Calculated properties

| Compound | Symmetry | System | Functional | Result | expt. |
|---|---|---|---|---|---|
| CsAuTe2Se(100) surface | C2/c | d_slab = 9.7 Å | HSE06 hybrid DFT | theoretical Eg^dir 1.022 eV | - |
| β-TeI | - | 2D form, 2 layers thick | HSE06+D3(BJ) | theoretical Eg^dir 1.612 eV; direction-averaged hole mass mh (harmonic mean) 1.106 mₑ | bulk TeI (α, P-1): band gap 1.3 eV (single crystal, electrical conductivity vs temperature) |
| CuAlTe2 | Pm | sheet, 1 layer | r2SCAN+D3(BJ)+SOC | theoretical Eg^dir 1.351 eV | bulk CuAlTe2 (I-42d): band gap 2.06 eV |
| LiBaInCl6(11-20) surface | P312 | d_slab = 13.1 Å | HISS | theoretical Eg^dir 5.104 eV | - |
| Sr2AgBi(110) surface | Fm-3m | d_slab = 11.2 Å | HSE06 hybrid DFT | theoretical Eg^dir 0.526 eV | - |
| CdS | R3m | (11-20) surface, 8.2 Å film | DFT-LDA | theoretical Eg^dir 1.644 eV | bulk CdS (greenockite, P63mc): band gap 2.4 eV |
| Pb3S2Se | Immm | - | LAK | theoretical Eg^dir 1.039 eV | - |
| MgZn2N2 | P-3m1 | - | PBEsol+U | theoretical Eg^dir 0.803 eV | - |
| FrGaS2(001) surface | C2/c | d_slab = 5.4 Å | HSE06 hybrid DFT | theoretical Eg^dir 3.791 eV | - |
| YSeO3F(010) surface | P2_1/m | d_slab = 10.5 Å | HSE06 hybrid DFT | theoretical Eg^dir 5.387 eV | - |
| BaAu2SnS4(010) surface | I222 | d_slab = 11.5 Å | DFT (PBEsol) | theoretical Eg^dir 1.412 eV | - |
| Sr2CrN3(001) surface | P-1 | d_slab = 18.1 Å | DFT (PBEsol) | theoretical Eg^dir 0.875 eV | - |
| In7GaSe5S3 | Pm | 2D form, 1-layer-thick film | r2SCAN+D3(BJ) | theoretical Eg^dir 2.118 eV | - |
| Hf2S3Se | Pm | 2D form, 3 layers thick | HISS+SOC | theoretical Eg^dir 1.962 eV; direction-averaged hole mass mh (harmonic mean) 0.243 mₑ | - |
| Sb6S4Te5 | C2/m | sheet, 1 layer | HISS+SOC | theoretical Eg^dir 1.111 eV | - |
| CsRbTlSb | Imm2 | - | HSE06 hybrid DFT | theoretical Eg^dir 1.015 eV | - |